Calculated properties

Q: What does DFT (LDA) give for F substituting for O (3-fold site) in Mg2C2O3Se3 (C2) (1 in 9)?
A: The net spin magnetic moment per cell is 1 μ_B and the maximum spin magnetic moment on a single atom is 0.738 μ_B.

Q: What does DFT-PBE give for a neutral Si vacancy in Sc5Si3 (P63/mcm) (32-atom cell, Sc-rich) (remark: doubtful: it includes the strain energy of another functional's geometry)?
A: The formation enthalpy is 0.97 eV.

Task: estimate the SevenNet-0 (machine-learned potential) result for the WZrSi2(010) surface (#26) (20.0 Å thin film).
Answer: E_surf 2.15 J/m²

Q: What does PET-MAD-S 1.6+D3(BJ) (machine-learned potential) give for MgSnPbBr6 (P312)?
A: The bulk elastic modulus is 33 GPa.

Q: What does DFT-PBE give for the γ-tellurium dioxide(001) surface (17.6 Å thin film)?
A: The electron affinity (EA) is 3.95 eV.

Task: estimate the r2SCAN+D3(BJ) result for a two-dimensional structure of rhombohedral bismuth telluride (#166) (1-layer).
Answer: electron effective mass m* 0.11 m₀

Task: estimate the DFT-PBE result for Hf3TiO8 (#215).
Answer: calculated bandgap energy 3.36 eV

Q: What does DFT-r2SCAN give for a two-dimensional structure of BiSb3Se3Te3 (#8) (1-layer)?
A: The calculated lowest direct bandgap is 1.234 eV.

Task: estimate the DFT-PBEsol result for RhMnS4 (#14).
Answer: formation energy per atom -0.69 eV/atom

Task: estimate the DFT-PBEsol result for the fcc rhodium(111) surface (6.5 Å thin film).
Answer: E_surf 2.43 J/m²

Q: What does DFT-PBE give for TiNbO4 (P-421m)?
A: The average volume per atom is 11.5 A^3/atom.

Q: What does HSE03 give for a (110) film of InP (about 8 Å thick, with Sb for the outermost P)?
A: The calculated lowest direct bandgap is 1.093 eV.

Task: estimate the MACE-MPA-0+D3(BJ) (machine-learned potential) result for a neutral H vacancy defect (VH) in lithium hydride (#166) (54-atom supercell at -2.4% equibiaxial strain parallel to (111), H-rich growth conditions).
Answer: formation enthalpy 1.49 eV

Task: estimate the r2SCAN+SOC result for an In-for-Ga substitution (InGa) in Ti2Ga (#194) (1 out of 12).
Answer: density of electronic states g(E) within roughly 0.4 eV on either side of the Fermi level 0.981 states/eV per atom

Task: estimate the r2SCAN+rVV10 result for Hg2ZnTe3 (#44) (remark: doubtful: it includes the strain energy of another functional's geometry).
Answer: formation energy per atom -0.27 eV/atom

Q: What does PBE+D3(BJ) give for a neutral W vacancy defect (VW) in MoWS4 (#187) (relative to the pure elements, supercell of 24 atoms)?
A: The formation enthalpy is 6.43 eV.

Task: estimate the DFT-PBE result for Ba3SrS4 (#221).
Answer: orientationally averaged electronic relative permittivity ε_r,∞ 4.781, static refractive index n(0) averaged over directions 2.187 and birefringence (n_e − n_o) 0.000

Task: estimate the DFT (LDA) result for a sheet of MoSeTe (C2/m) (2 layers).
Answer: calculated bandgap energy 0.98 eV

Q: What does DFT (LDA) give for a (10-10) surface slab of magnesium oxide (approx. thickness 14 Å, Cd instead of the outermost Mg)?
A: The electron affinity (EA) is 4.41 eV.

Task: estimate the vdW-DF-cx result for the Ni3Al4(001) surface (#12) (4.5 Å thin film) (remark: doubtful: it includes the strain energy of another functional's geometry).
Answer: E_surf 1.87 J/m²

Task: estimate the DFT (LDA) result for As2SSeBr2 (#11).
Answer: electron effective mass m* 0.31 m₀

Q: What does DFT-PBEsol give for a two-dimensional structure of 1T-titanium diselenide (2-layer-thick film)?
A: The density of electronic states g(E) within roughly 0.2 eV on either side of the Fermi level is 0.291 states/eV per atom.

Q: What does PBEsol+U give for TiO2(B) (C2/m)?
A: The calculated lowest direct bandgap is 3.407 eV.
When TiO2 (anatase, I41/amd) is measured, the smallest direct gap is 3.5 eV.

Q: What does PBE0@PBE give for an Al-for-Ga substitution (AlGa) in InGaS3 (#155) (1 out of 6)?
A: The calculated largest energy gap near the Fermi level is 1.998 eV.
Measurements on undoped InGaS3 (P61) find a band gap of 2.73 eV (imaging spectroscopic ellipsometry).